Calculated properties

formula  space group  case  method  remark  result  expt.
Ti4CN3  Pm-3m  -  PBE  -  K_0 272 GPa  -
zinc-blende InP  -  -  WC  -  calculated bandgap 0.3 eV  band gap 1.41 eV (zincblende, 0 K)
Cs2MnF6  Fm-3m  fixed Rb2MnF6 cell  PBE0  -  calculated bandgap 5.9 eV  -
ReMoO6  P4mm  -  PBEsol  -  K_0 220 GPa  -
Mn2Cr3FeO8  R-3m  -  PBE+U  -  cell parameter a 6.089 angstrom; c 14.86 angstrom  -
chalcopyrite CuGaS2  -  -  PET-MAD-S 1.6+D3(BJ) (machine-learned potential)  -  volume 18 Å^3/atom  volume 18.72 Å³/atom (diffraction)
PtSeTe  P3m1  uniaxial strain ∥ [11-20]: +2.4%  PBE  -  volume 24 Å^3/atom  -
Ba3ZrHf2O9  P4/mmm  +1% biaxial strain in (001), no Poisson relaxation  PBEsol  doubtful  harmonic average of the effective mass of holes over crystal directions 1.221 m_0  -
CsRbPtCl6  F-43m  -  LDA  -  calculated E_g (direct) 1.498 eV  -
Ga2AlBAs4  P3m1  -  PBEsol  without LO-TO splitting  highest optical phonon frequency at Γ 589 1/cm  -
ordered CoP0.5As0.5  Pmc2_1  -  PBE  -  DOS within ~0.2 eV of E_F 0.556 states/eV per atom  -
Mn3AgN  P-4m2  -  HSE06  -  calculated bandgap 0.0 eV  -
CuInO2  P4mm  under an applied pressure of 12 GPa  PBEsol  -  DOS within ~0.2 eV of E_F 0.259 states/eV per atom; avg. Fermi velocity v_F 6.162 10⁵ m/s  -
ordered MgZr0.5Ti0.5O3  P4/mmm  -  PBEsol  -  m_e* 0.27 m_0  -
In6SbAs5  P3m1  uniaxial strain ∥ [0001]: -1%  GFN1-xTB (tight binding)  -  total energy per atom referenced to zero strain 0.448 meV per atom; σ_uniaxial (tensile > 0) -0.474 GPa  -
rock-salt BaSe  Fm-3m  at 0.5 GPa  PW91  -  volume 36 Å^3/atom  BaSe (Fm-3m) at ambient pressure: volume 35.94 Å³/atom (diffraction)